GGA-PBE gives AlFeLa<sub>2</sub>O<sub>6</sub> [R-3] a magnetic moment per atom of 0.5 μ_B/atom. DFT-LDA gives CuGaO2 [P3m1] (remark: doubtful: it includes the strain energy of another functional's geometry) a formation energy from the elements of -1.2 eV atom⁻¹. GGA-PBE predicts that Mo<sub>2</sub>NbSi<sub>6</sub> [C222] has a formation energy from the elements of -0.5 eV atom⁻¹. r²SCAN predicts that SnIn<sub>3</sub> [Cmmm] (under biaxial strain of -1.5% in the (010) plane) has a density of states N(E) averaged over approximately E<sub>F</sub> ± 0.2 eV of 0.404 states/eV per atom, an average Fermi velocity of 10.91 10⁵ m/s and an average in-plane stress (tensile positive) of -1.240 GPa. PET-MAD-S 1.6 (machine-learned potential) predicts that ScBa<sub>6</sub>Mg [P-6m2] has a formation energy from the elements of 0.2 eV atom⁻¹. DFT-LDA gives Ni3Ag2CuSn2 [Pmm2] (+3% biaxial strain in the (001) plane) a density of states N(E) averaged over approximately E<sub>F</sub> ± 0.2 eV of 0.465 states/eV per atom, an energy difference ΔE with respect to the unstrained lattice of 3.104 meV/atom and an average in-plane stress (tensile positive) of 1.268 GPa. HSE gives Hf<sub>4</sub>Se<sub>3</sub>S<sub>5</sub> [P3m1] (remark: doubtful: it includes the strain energy of another functional's geometry) an energy relative to the Cm ordering with 58% unlike pairs of 0.158 meV/atom. MACE-MPA-0 (machine-learned potential) predicts that Al<sub>3</sub>GaInN<sub>5</sub> [R3m] (under biaxial strain of +2% in the (0001) plane) has a cell volume per atom of 12 Å³ per atom. DFT-LDA gives a two-dimensional structure of GaTe (in-plane ε<sub>xx</sub> = ε<sub>yy</sub> = -1%) an E<sub>vac</sub> − E<sub>VBM</sub> of 5.0 eV. r2SCAN0 gives CTiO<sub>4</sub> [F-43m] a calculated band gap of 6.3 eV. r²SCAN predicts that Nb2MnSi6 [C222] (+3% biaxial strain in the (001) plane) has a magnetic moment per atom of 0.2 μ_B/atom. GGA-PBEsol gives MoWS<sub>2</sub>Te<sub>2</sub> [P-6m2] (at a pressure of 2 GPa) (remark: doubtful: the gap is so narrow that the bands may be crossed or inverted) a calculated direct band gap of 0.462 eV. HSE gives WS<sub>2</sub> [P6<sub>3</sub>/mmc] (lattice parameters set to WSe<sub>2</sub> values) a calculated band gap of 1.1 eV. In experiments on WS2 (P63/mmc), the band gap is 1.3 eV (single crystal, p-type). HSE06@PBE gives rhombohedral TaBiBa<sub>2</sub>O<sub>6</sub> a calculated band gap of 3.8 eV. In experiments on TaBiBa2O6 (R-3), the band gap is 3.2 eV (film, 40 nm, optical absorption). GGA-PBEsol gives ZrHfN<sub>2</sub> [P4/mmm] (under biaxial strain of -0.8% in the (001) plane) a lattice strain Δd/d<sub>0</sub> of the (001) planes of 0.334 %. PBE+U gives MgCuO2 [Pmn2_1] a magnetic moment per atom of 0.3 μ_B/atom. r2SCAN+D4 gives NaOH [R3m] a cell volume per atom of 10 Å³ per atom. As measured, NaOH (P21/m) has a volume of 10.98 Å³/atom (diffraction). GGA-PBE gives InAuO<sub>2</sub> [P4mm] (lattice parameters set to AuGaO<sub>2</sub> values) a density of states N(E) averaged over approximately E<sub>F</sub> ± 0.2 eV of 0.659 states/eV per atom and an average Fermi velocity of 2.155 10⁵ m/s. SevenNet-0 (machine-learned potential) gives PdNi3Ge4 [Pm] a cell volume per atom of 14 Å³ per atom. SCAN gives 14H-SiC a calculated band gap of 2.2 eV. Experiment gives SiC (6H, P63mc) a band gap of 3.0 eV (298 K). GGA-PBE predicts that Ge<sub>3</sub>Se<sub>2</sub>O<sub>4</sub> [C2] has an electron band mass of 0.32 m_e. WC predicts that Zn2ScAl3O8 [R-3m] (+0.8% biaxial strain in the (0001) plane) has a cell volume per atom of 10 Å³ per atom. PET-OMat-S (machine-learned potential) gives Al<sub>2</sub>Pt<sub>4</sub>IrMn [R-3m] (remark: without LO-TO splitting) a top zone-centre optical mode of 288 1/cm. MACE-MPA-0+D3(BJ) (machine-learned potential) predicts that Al<sub>2</sub>YLaO<sub>6</sub> [Imm2] has a Hill shear modulus of 113.2 GPa, a Young's modulus (Voigt–Reuss–Hill average) of 284.2 GPa, a Poisson's ratio from the Hill-averaged bulk and shear moduli of 0.255, a longitudinal sound velocity v<sub>l</sub> (polycrystalline) of 7.635 km/s, a transverse acoustic velocity v<sub>T</sub> in polycrystalline form of 4.378 km/s and an elastic Debye temperature θ<sub>D</sub> of 658.7 K.